PdAg7 (Fm-3m); r2SCAN; optical dielectric constant (real part, 633 nm): -13; imaginary part of the dielectric constant at a wavelength of 633 nm: 7.2
C3H9N3O3 (P-1); r2SCAN+rVV10; atomic volume: 9.0 A^3/atom [experiment: volume 9.51 Å³/atom (120 K, diffraction)]
Nb3BrCl7 (Cm); HSE06; max abs(m) in Nb atomic spheres: 0.19 μ_B
CrFeAl2 (Fm-3m); r2SCAN; μ_0M_s: 0.74 T; spin polarization P at the Fermi energy: -37 %